Calculated properties

[r2SCAN with HSE06 band edges] GaVO4 (space group C2/m), point defect Ga_i, under the most favorable growth conditions for the defect: formation energy with Fermi level at valence band top (charge +3) = -4.14 eV, formation energy with Fermi level at valence band top (charge +2) = -2.03 eV, formation energy with Fermi level at valence band top (charge +1) = 1.24 eV, formation energy with Fermi level at valence band top (charge 0) = 4.64 eV
[DFT-HSE06] In2TeO6 (space group P321), point defect V_Te, site at 0 0 0, multiplicity 1, Wyckoff letter a: transition level above valence band (+1/0) = 1.96 eV, transition level below conduction band (+1/0) = 1.12 eV, transition level above valence band (0/-2) = 2.92 eV, transition level below conduction band (0/-2) = 0.16 eV
[r2SCAN with HSE06 band edges] Y4N2S3 (space group Pnnm), interstitial Y, in the growth that favours it most (remark: further charges may be stable): formation energy with Fermi level at valence band top (charge +3) = -1.32 eV
[r2SCAN+rVV10] C14H10Li2O6 (space group P21/c), (10-3) surface, ending in H (out of C2H2O) over H (out of C2H2), C (out of C2H2O4), half a plane of C2H2, C, O (out of C2H2O), LiC, C2H2 (out of C2H2O), C4H4O4 (out of C6H6O4), C, C2HO (out of C2H2O) and LiC: tensile surface stress averaged over directions = 0.0 N/m
[DFT-r2SCAN] BaTi2O5 (space group C2): volume = 12.8 Å³ per atom; vs measured: volume 12.70 Å³/atom (293 K, diffraction)
[DFT-HSE06] Ta2O5 (space group Pbam), (021) surface, ending in O over TaO, from the bulk band edges: ionization energy = 10.00 eV
[r2SCAN with HSE06 band edges] SrNiF6 (space group R-3m), point defect V_F, under the most favorable growth conditions for the defect: formation energy with Fermi level in mid gap = 0.68 eV
[r2SCAN with HSE06 band edges] Pb3ZrTi2O9 (space group Pmm2), point defect Mn_Zr (remark: further charges may be stable): transition level above valence band (+1/0) = 0.26 eV, transition level below conduction band (+1/0) = 3.13 eV, transition level above valence band (0/-1) = 1.68 eV, transition level below conduction band (0/-1) = 1.71 eV, transition level above valence band (-1/-2) = 2.27 eV, transition level below conduction band (-1/-2) = 1.12 eV
[r2SCAN with HSE06 band edges] tuite (Ca3(PO4)2), point defect Mg_Ca, 3a site, fractional coordinates 0, 0, 0, growth limit where the defect forms most readily: formation energy with Fermi level in mid gap = 1.03 eV
[DFT-HSE06] ordered Ga1.5Al0.5O3 (space group P-1), point defect Si_Ga, crystallographic site 2i, (x, y, z) = (0.11, 0.18, 0.7): transition level above valence band (+1/0) = 4.59 eV, transition level below conduction band (+1/0) = 0.04 eV
[DFT-HSE06] Mg2PdO4(110) surface (space group Cmmm), top layer a half layer of Mg, then 2 O, from the bulk band edges: electron affinity = 1.20 eV
[r2SCAN with HSE06 band edges] 4H-SiC (space group P6_3mc), point defect Co_C, site at 0 0 0.19, multiplicity 2, Wyckoff letter a: unpaired electrons (charge +2) = 1, unpaired electrons (charge +1) = 0.00, unpaired electrons (charge 0) = 1, unpaired electrons (charge -1) = 0.00
[DFT-HSE06] marcasite RuP2(101) surface, top layer P, then Ru, from the bulk band edges: electron affinity = 4.27 eV
[DFT-r2SCAN] cubic Sc2O3 (space group Ia-3), Si on Sc's site next to Si on Sc's site (remark: some electrons of Si_Sc–Si_Sc(-4) may be the host's own): metastable transition level above valence band (-3/-4) = 4.14 eV
[r2SCAN with HSE06 band edges] Mg2HgCdS4 (space group I-42m), Li on Cd's site, in the growth that favours it most: formation energy with Fermi level at valence band top (charge +1) = 0.32 eV, formation energy with Fermi level at valence band top (charge -1) = 1.70 eV
[r2SCAN with HSE06 band edges] La3CuO2S3 (space group Pnma), Cu vacancy (remark: further charges may be stable): unpaired electrons (charge 0) = 1, unpaired electrons (charge -1) = 0.00
[DFT-r2SCAN] In2O(PO4) (space group P-1), (01-1) surface plane, top layer O, then O, from the bulk band edges: ionization energy = 6.89 eV
[DFT-HSE06] Ba2Nb2O7 (space group Cmc2_1), vanadium at the Nb position, site at 0 0.34 0.45, multiplicity 4, Wyckoff letter a: transition level above valence band (0/-1) = 2.77 eV, transition level below conduction band (0/-1) = 1.48 eV
[r2SCAN+rVV10] ordered Hg0.5Cd0.5Te(100) surface (space group Pmn2_1), top layer HgCdTe2, then HgCdTe2: tensile surface stress averaged over directions = 0.3 N/m
[DFT-r2SCAN] LaAsS (space group Pnma): volume = 24.1 Å³ per atom
[DFT-r2SCAN] NdZnSn(10-10) surface (space group P6_3/mmc), top layer 0.5 Nd (out of 2 Nd), then Zn (out of ZnSn), Sn (out of ZnSn), 1.5 Nd (out of 2 Nd) and ZnSn: surface energy = 1.36 J/m²
[DFT-r2SCAN] cubic Laves phase ScCo2(111) surface, top layer a half layer of Co, then Sc: work function = 2.99 eV
[DFT-HSE06] ordered Cu3Ta0.5Nb0.5S4(100) surface (space group P-4m2), top layer a half layer of Cu2S2, then CuTaS2, Cu2S2 and CuNbS2, from the bulk band edges: electron affinity = 2.82 eV
[DFT-r2SCAN] cubic HfO2 (space group Fm-3m): nearest neighbours (Hf–O) = 2.19 Å
[DFT-HSE06] gamma-In2Se3(10-10) surface, top layer Se, then a half layer of Se, 2 In, a half layer of Se and Se, from the bulk band edges: ionization energy = 5.98 eV
[DFT-HSE06] hafnon (HfSiO4), (V_O + V_Hf) complex: binding energy (positive if they attract) (v_Hf(-2) + v_O(+2) → v_Hf–v_O(0)) = 2.94 eV
[r2SCAN+U] MnSnF6(01-12) surface (space group R-3), top layer F, then 2 F: filled surface states above valence top = 0.15 eV, tensile surface stress averaged over directions = 0.2 N/m
[DFT-r2SCAN] Ni3Ge4(001) surface (space group C2/m), top layer NiGe, then Ge: work function = 4.53 eV
[r2SCAN+rVV10] SrBiSe2F (space group P4/nmm): exfoliation energy = 34.3 meV/Å², exfoliation energy = 59 meV/atom, layer ionisation energy = 5.34 eV, layer electron affinity = 4.42 eV
[r2SCAN with HSE06 band edges] Sr2NdTaO6 (space group P2_1/c), point defect V_O, Wyckoff position 4e at (0.18, 0.04, 0.27) (remark: further charges may be stable): zero phonon line (hole capture at charge +1) = 3.52 eV, relaxation energy (hole capture at charge +1) = 1.10 eV, mean phonon energy (hole capture at charge +1) = 50 meV, lower bound on the Huang Rhys factor (hole capture at charge +1) = 22.1, classical barrier to nonradiative capture (hole capture at charge +1) = 1.33 eV, emission peak if radiative (hole capture at charge +1) = 2.42 eV
[DFT-r2SCAN] Ca2ZnCrN4(110) surface (space group Pmn2_1), top layer Zn, then N, from the bulk band edges: ionization energy = 3.67 eV
[DFT-HSE06] α-GaN, (V_Ga + C_N) complex (remark: C_N–v_Ga can rearrange into a lower defect): metastable transition level above valence band (-1/-2) = 2.12 eV, metastable transition level below conduction band (-1/-2) = 1.07 eV, metastable transition level above valence band (-2/-3) = 2.18 eV, metastable transition level below conduction band (-2/-3) = 1.02 eV